Q: What does r²SCAN+rVV10 give for monoclinic InPS<sub>4</sub> (space group Pc)?
A: The E<sub>f</sub> is -0.48 eV/atom.

Q: What does DFT-r2SCAN give for delta-Ni<sub>5</sub>Ga<sub>3</sub>?
A: The E<sub>f</sub> is -0.36 eV/atom.

Q: What does r²SCAN+rVV10 give for rhombohedral AgBiSe2 (space group R-3m)?
A: The E<sub>f</sub> is -0.33 eV/atom.
Measurements on AgBiSe2 (P-3m1) find a formation enthalpy of -94.1 kJ/mol, or -0.244 eV/atom (298 K, EMF).

Q: What does DFT-PBEsol give for hexagonal BaBC<sub>7</sub> (space group P-6m2)?
A: The E<sub>f</sub> is -0.16 eV/atom.

Q: What does DFT-r2SCAN give for SrPt2Cd3 (space group P6/mmm) (no spin)?
A: The E<sub>f</sub> is -0.58 eV/atom.

Task: estimate the DFT-r2SCAN result for tetragonal KPt<sub>2</sub>N (space group P4/mmm).
Answer: E<sub>f</sub> 0.11 eV/atom

Q: What does DFT-r2SCAN give for trigonal LaYCF (space group P-3m1)?
A: The E<sub>f</sub> is -1.74 eV/atom.

Q: What does r²SCAN+rVV10 give for hexagonal ZrNiIn (space group P-62m)?
A: The E<sub>f</sub> is -0.50 eV/atom.

Task: estimate the r²SCAN+rVV10 result for tetragonal Hf<sub>2</sub>GeSiTe<sub>2</sub> (space group P-4m2).
Answer: E<sub>f</sub> -0.79 eV/atom

Task: estimate the DFT-r2SCAN result for trigonal Sc<sub>3</sub>Sb<sub>2</sub>S (space group P-3m1).
Answer: E<sub>f</sub> -1.40 eV/atom

Q: What does DFT-r2SCAN give for orthorhombic Li<sub>3</sub>H<sub>2</sub>F (space group Cmc2<sub>1</sub>)?
A: The E<sub>f</sub> is -1.33 eV/atom.

Task: estimate the DFT-r2SCAN result for CaCu4Zn (space group P-6m2).
Answer: E<sub>f</sub> -0.15 eV/atom

Q: What does DFT-r2SCAN give for cubic IrBeSi (space group F-43m)?
A: The E<sub>f</sub> is -0.41 eV/atom.

Q: What does DFT-r2SCAN give for ThRu2 (space group Fd-3m)?
A: The E<sub>f</sub> is -0.30 eV/atom.
When it is measured, the formation enthalpy is -86.5 kJ/mol (give or take 0.017, by direct synthesis calorimetry).

Q: What does r²SCANh give for tetragonal ScW<sub>2</sub>C (space group I4/mmm)?
A: The E<sub>f</sub> is -0.33 eV/atom.

Task: estimate the DFT-r2SCAN result for orthorhombic BaSeO<sub>3</sub> (space group Pnma) (non-spin-polarized).
Answer: E<sub>f</sub> -2.04 eV/atom
In experiments on BaSeO3 (P21/m), the formation enthalpy is -1040.6 kJ/mol (single crystal, 298 K).

Q: What does DFT-PBE give for cubic ScZr<sub>3</sub>Cd<sub>4</sub> (space group Im-3m)?
A: The E<sub>f</sub> is -0.12 eV/atom.

Task: estimate the DFT-r2SCAN result for ThTcPO (space group P4/nmm).
Answer: E<sub>f</sub> -2.20 eV/atom

Task: estimate the DFT-r2SCAN result for AgHg3 (space group Pm-3m).
Answer: E<sub>f</sub> 0.10 eV/atom

Task: estimate the DFT-r2SCAN result for YAB (YAl3(BO3)4) (space group R32).
Answer: E<sub>f</sub> -3.08 eV/atom

Task: estimate the DFT-r2SCAN result for K3ScV2O8 (space group P-3m1).
Answer: E<sub>f</sub> -2.80 eV/atom

Task: estimate the DFT-r2SCAN result for tetragonal KCuO (space group I4/mmm).
Answer: E<sub>f</sub> -1.09 eV/atom

Q: What does r²SCAN+rVV10 give for rhombohedral KHgBi (space group R3m)?
A: The E<sub>f</sub> is -0.31 eV/atom.

Task: estimate the DFT-r2SCAN result for Cs2Cu2TiSe4 (space group P42/mcm).
Answer: E<sub>f</sub> -1.14 eV/atom